formula & symmetry & system & functional & volume [Å³/atom] & experimental value \\
\hline
ordered GaP₀.₇₅As₀.₂₅ & Amm2, #38 & - & DFT (PBE) & 21.5 & - \\
Fe₂PtPdNi₈ & Pm, #6 & -1.5% uniaxial deformation along [001] & DFT (PBE) & 11.9 & - \\
PbCd₅Se₆ & P3m1, #156 & biaxial ε∥ = -1.2%, (0001) plane & PET-OMAD-S (machine-learned potential) & 29.3 & - \\
ordered Ga₀.₁₂₅Sc₀.₇₅In₀.₁₂₅N & C2/m, #12 & - & SevenNet-0 (machine-learned potential) & 11.5 & - \\
PdNi & R-3m & - & MEAM (force field) & 13.2 & - \\
ordered GeS₀.₂₅Te₀.₇₅ & Pm, #6 & biaxial ε∥ = +4.5%, (010) plane & rev-vdW-DF2 & 28.2 & - \\
AgIn & P4/mmm, #123 & - & PBE+D3(BJ) & 20.1 & - \\
anatase TiO₂ & - & - & DFT (PBE) & 11.7 & volume = 11.35 Å³/atom (298 K, diffraction) \\
Cu₂NiSn & Pm, #6 & - & DFT (PBE) & 14.3 & Cu2NiSn (Fm-3m): volume = 13.26 Å³/atom (diffraction) \\
Ti₂InN MAX phase & - & -2.25% uniaxial deformation along [112̄0] & DFT (r2SCAN) & 14.2 & - \\
CoAgCu₃ & I4mm, #107 & biaxial ε∥ = +0.8%, (001) plane & EAM (force field) & 13.2 & - \\
VMo2N3 & P-6m2 & +1.6% biaxial strain in the (11-20) plane & PET-OMat-S (machine-learned potential) & 9.8 & - \\